HSE06 gives CsHgInF6 (P312) a V/N of 21.9 Å3/atom.
r²SCAN predicts that GaNbO4 (gallium niobate) (C2/m, no. 12) has a V/N of 12.5 Å3/atom. In experiments on GaNbO4 (C2), the volume is 12.59 Å³/atom (diffraction).